We ran DFT-r2SCAN on ordered Ga0.5Al0.5O (#166) (uniaxial [1-100] strain of -2.4%) and found that its lattice constant c is 18.22 Å, its density is 5.276 g/cm³, its mean distance to the nearest neighbour is 1.910 Å, its shortest distance from Al to its first shell of neighbours is 1.864 Å, its longest distance from Al to its first shell of neighbours is 1.891 Å and its mean transverse strain is 0.389 %.
When LaYPt2 (#38) is calculated with r²SCAN+SOC, the formation energy is -1.26 eV/atom.
When ZnCd2S3 (#36) is calculated with DD-r²SCANH, the calculated band gap is 3.08 eV.
When D022 NbPd3 (+1.8% [110]/[001] shear strain) is calculated with optB86b-vdW, the density of states within about 0.2 eV of the Fermi level is 0.487 states/eV per atom, the mean Fermi velocity is 4.486 10⁵ m/s, the energy relative to the unstrained cell is 1.792 meV/atom and the shear stress is 2.095 GPa.
When Ag2Cu4AsPS8 (#6) is calculated with MACE-MPA-0 (machine-learned potential), the volume is 19.5 Å³/atom.
When MgSc4Zr (#123) is calculated with DFT-PBEsol, the resistivity at 300 K is 65.9 μΩ cm.
We ran DFT (LDA) on AlB2-type ZrB2 and found that its volume is 9.9 Å³/atom. Experiment gives it a volume of 10.18 Å³/atom (diffraction).
We ran DFT-r2SCAN on Y2SnSe4 (#12) and found that its lattice constant a is 15.53 Å, its lattice constant b is 4.145 Å, its lattice constant c is 7.174 Å, its density is 4.886 g/cm³, its mean distance to the nearest neighbour is 2.843 Å and its β of the conventional cell is 115.6 °.